DFT results

As measured, SrO (Fm-3m) has a band gap of 5.7 eV.
Q: What does DD-RSH-CAM with spin-orbit coupling give for rock-salt SrO (Fm-3m)?
A: The calculated band gap is 6.36 eV.

Experimentally, GaS (3-layer polytype, R3m) has a band gap of 2.53 eV (nanostructure, optical).
Task: estimate the HSE06 result for GaS (R3m).
Answer: calculated band gap 2.28 eV

Q: What does HSE06 give for O3S2Si2 (C2/c)?
A: The calculated band gap is 3.12 eV.

Q: What does HSE06+D3 give for GeLaSe3 (R-3)?
A: The calculated band gap is 1.79 eV.

Q: What does r2SCAN give for MoO48Sn16TaZr6 (P-31m)?
A: The calculated band gap is 1.13 eV.

Task: estimate the HSE06 result for Be32NiTe32 (R3m).
Answer: calculated band gap 2.09 eV

Q: What does HSE06 give for As2Mg2SeSr2 (R-3m)?
A: The calculated band gap is 2.09 eV.

Q: What does r²SCAN+rVV10 give for Hf3Lu8Se18 (C2)?
A: The calculated band gap is 1.54 eV.

Q: What does HSE06 give for SrSn (Cmcm)?
A: The calculated band gap is 0.00 eV.

Q: What does HSE06 give for Al2O5Ti (P2/m)?
A: The calculated band gap is 4.10 eV.

Task: estimate the r²SCAN+rVV10 result for Hg2(OH)F3·H2O (P21/m).
Answer: calculated band gap 2.05 eV

Task: estimate the r2SCAN result for Ta4WSi3 (I4/mcm).
Answer: calculated band gap 0.00 eV

Q: What does r2SCAN give for Hf2Si3Zr3 (P63/mcm)?
A: The calculated band gap is 0.00 eV.

Task: estimate the r²SCAN+rVV10 result for Br2Mn4Se3 (P-3m1).
Answer: calculated band gap 0.66 eV

Task: estimate the HSE06 result for AsSc3Se3 (I4132).
Answer: calculated band gap 0.55 eV

Task: estimate the r²SCAN+rVV10 result for Yb6Ga2As2Se5 (R-3m).
Answer: calculated band gap 0.00 eV